Task: estimate the optB88-vdW result for rock salt germanium selenide [Fm-3m].
Answer: computed minimum direct band gap 0.177 eV
In experiments on GeSe (Pnma), the smallest direct gap is 1.15 eV (single crystal, room-temperature absorption).

Q: What does MACE-MPA-0 (machine-learned potential) give for BN2Sc [Cm]?
A: The average volume per atom is 9.7 A^3/atom.

Q: What does PBE0 give for wurtzite indium antimonide?
A: The computed bandgap energy is 0.86 eV.
In experiments on InSb (F-43m), the band gap is 0.17 eV (298 K).

Task: estimate the revPBE result for FeMn2Sn [Fm-3m].
Answer: computed bandgap energy 0.00 eV